First-principles data

crystal	symmetry	case	experiment	functional	remark	result
Zn$_{7}$S$_{3}$Se$_{4}$	R3m	Bi$_\text{Se}$ (site 2 of 4), 1 out of 12	-	MACE-MPA-0 (machine-learned potential)	-	ΔE$_{sub}$ 2.5 eV
FeRhCo2N	P2/m	-	-	HSE06 hybrid DFT	-	DOS near E$_{F}$ (about ±0.4 eV) 0.267 states/eV per atom; spin polarization around the Fermi energy -68.43 %; maximum spin magnetic moment on a single atom 3.284 μ_B
Sn$_{4}$Au$_{2}$Pd	C2/m	(010)-oriented surface, 10.4 Å thick layer	-	r2SCAN meta-GGA	-	average nearest-neighbour interatomic distance 2.698 Å; film thickness measured between the outermost atomic centers 8.481 Å; shortest nearest-neighbor distance 2.657 Å
In$_{6}$Ag$_{2}$Au$_{5}$Sb$_{2}$	P1	V$_\text{Au}^{×}$ (site 4 of 5), 30 atoms per supercell	-	DFT (PBEsol)	-	mean outward NN displacement Δr around the defect -0.218 Å; maximum host-atom displacement Δr$_{max}$ 0.758 Å
Ga$_{5}$NAs$_{4}$	Imm2	V$_\text{Ga}^{×}$ (next to 1 N), 30-atom cell, chemical potentials of the pure elements	-	DFT-LDA	doubtful: it includes the strain energy of another functional's geometry	defect formation enthalpy ΔH$_{f}$ 3.3 eV
AlCuIrZr	F$\bar{4}$3m	(110)-oriented surface, 6.6 Å thick layer	-	r2SCAN meta-GGA	-	average nearest-neighbour interatomic distance 2.620 Å; film thickness measured between the outermost atomic centers 4.615 Å; shortest nearest-neighbor distance 2.578 Å
Zn$_{2}$IrRuScMg	P1	-	-	PET-OMat-S (machine-learned potential)	-	ΔE$_{f}$ -0.3 eV atom⁻¹
WYC$_{2}$	Pnma	(110)-oriented surface, 7.2 Å thick layer	-	WC	-	DOS near E$_{F}$ (about ±0.2 eV) 0.418 states/eV per atom
Sn$_{2}$TiS$_{2}$Se$_{4}$	Cm	P$_\text{Se}$ (site 1 of 4), 1 out of 12	-	HSE06+D3(BJ)	doubtful: it includes the strain energy of another functional's geometry	ΔE$_{sub}$ 2.2 eV
face-centered cubic Ni	-	-	ordered moment = 0.6 μB (for Ni, reduced to saturation at 0 K)	PBEsol+SOC	-	DOS near E$_{F}$ (about ±0.4 eV) 1.508 states/eV per atom; maximum spin magnetic moment on a single atom 0.643 μ_B; maximum on-site orbital magnetic moment (absolute value) 0.044 μ_B
Ni3Cu2Ga	Cmmm	(100) surface, 5.5 Å film	-	r2SCAN meta-GGA	-	calculated electronic band gap 0.0 eV
Y2PtPd5	Pbam	neutral Kr interstitial, 32-atom cell	-	DFT (PBEsol)	-	DOS near E$_{F}$ (about ±0.4 eV) 0.420 states/eV per atom
Na2LaSbS4	P2/m	-	-	HSEsol	-	K$_{0}$ 45 GPa
MnSbSe$_{2}$Br	Pnma	-	volume = 25.57 Å³/atom (diffraction)	r2SCAN meta-GGA	not the ground state	V/N 26 Å^3/atom
Pt$_{4}$Rh$_{3}$Cr$_{2}$	C2/m	(001)-oriented surface, 15.3 Å thick layer	-	DFT (PBEsol)	not the ground state	WF 4.8 eV
TiMnO4	P21/c	neutral Mn vacancy, 36-atom cell, from the pure elements	-	r²SCAN+rVV10	doubtful: it includes the strain energy of another functional's geometry	defect formation enthalpy ΔH$_{f}$ 11.7 eV
AgNO$_{3}$	P2$_{1}$2$_{1}$2	(001)-oriented surface, 20.4 Å thick layer	-	r²SCAN+SOC	-	EA 4.3 eV
Ag$_{3}$PdLa$_{4}$	P4/mmm	Li$_\text{Ag}$ (14-fold site), 1 out of 12	-	r²SCAN+D3(BJ)-ATM+SOC	doubtful: it includes the strain energy of another functional's geometry	ΔE$_{sub}$ 0.6 eV
Pt$_{2}$LaSrP$_{2}$	P6$_{3}$/mmc	Pt$_\text{i}^{×}$, 48 atoms per supercell	-	HISS	-	DOS near E$_{F}$ (about ±0.4 eV) 0.200 states/eV per atom
Zn$_{2}$Cd$_{3}$Mg$_{3}$Se$_{8}$	P$\bar{4}$	V$_\text{Cd}^{×}$ (site 2 of 2), 32 atoms per supercell	-	HSE12	-	calculated width of the largest electronic gap close to E$_{F}$ 1.661 eV; calculated E$_{LUMO}$ − E$_{HOMO}$ 0.000 eV; total magnetization of the cell 2 μ_B; maximum spin magnetic moment on a single atom 0.321 μ_B
RbO$_{4}$Br	Pnma	(100)-oriented surface, 9.4 Å thick layer	-	r2SCAN meta-GGA	-	EA 3.1 eV
Ca3SiO	Imma	Ti substituting for Ca (11-fold site), 16.7% Ti	-	DFT (PBEsol)	doubtful: the moment doesn't fit the electron count, so bands are partly filled on this k-mesh	calculated E$_{LUMO}$ − E$_{HOMO}$ 0.000 eV
Bi$_{2}$PdY	P4/nmm	-	-	PET-OMAD-S (machine-learned potential)	without LO-TO splitting	top zone-centre optical mode 146 cm^-1
ThOI$_{2}$	R3m	V$_\text{O}^{×}$, 28 atoms per supercell	-	r²SCAN+D3(BJ)	-	calculated width of the largest electronic gap close to E$_{F}$ 1.574 eV; calculated E$_{LUMO}$ − E$_{HOMO}$ 0.534 eV
Bi$_{2}$Sr$_{3}$Se$_{6}$	R$\bar{3}$m	Sr$_\text{Bi}^{×}$, 33-atom cell, chemical potentials of the pure elements	-	r²SCAN+D4	doubtful: it includes the strain energy of another functional's geometry	defect formation enthalpy ΔH$_{f}$ -2.9 eV
SiO$_{2}$	Im$\bar{3}$m	B$_\text{Si}$, 1 out of 8	-	optPBE-vdW	-	total magnetization of the cell 1 μ_B; maximum spin magnetic moment on a single atom 0.188 μ_B
CuSc$_{2}$S	-	film with its surfaces parallel to the (110) planes, around 10 Å in thickness, indices relative to the ordered structure's axes, outermost Sc exchanged for Lu	-	DFT (PBEsol)	-	DOS near E$_{F}$ (about ±0.2 eV) 0.731 states/eV per atom
Rh$_{3}$Ir	Pmmm	Rh$_\text{Ir}^{×}$, 32 atoms per supercell	-	HSE06 hybrid DFT	-	DOS near E$_{F}$ (about ±0.4 eV) 0.901 states/eV per atom
VTi$_{2}$CN$_{2}$	I4/mmm	Mo$_\text{V}$, 1 out of 5	-	r2SCAN meta-GGA	-	lattice constant a 2.971 Å; c 12.81 Å; doped-site bond distance d$_{avg}$, averaged over the 6 nearest neighbours 2.158 Å; per-atom volume change ΔV/V$_{0}$ 0.979 %
RhIr$_{3}$Y$_{2}$	R$\bar{3}$m	-	-	r2SCAN meta-GGA	-	lattice constant a 5.332 Å; c 13.04 Å
MgBa$_{2}$S$_{2}$I$_{2}$	I4/mmm	-	-	DFT (PBEsol)	-	lowest optical phonon frequency at Γ (imaginary shown as negative) 52.04 cm^-1
Cd$_{4}$STe$_{3}$	Pmn2$_{1}$	-	-	LC-ωPBE	-	calculated width of the largest electronic gap close to E$_{F}$ 6.287 eV; calculated E$_{LUMO}$ − E$_{HOMO}$ 6.287 eV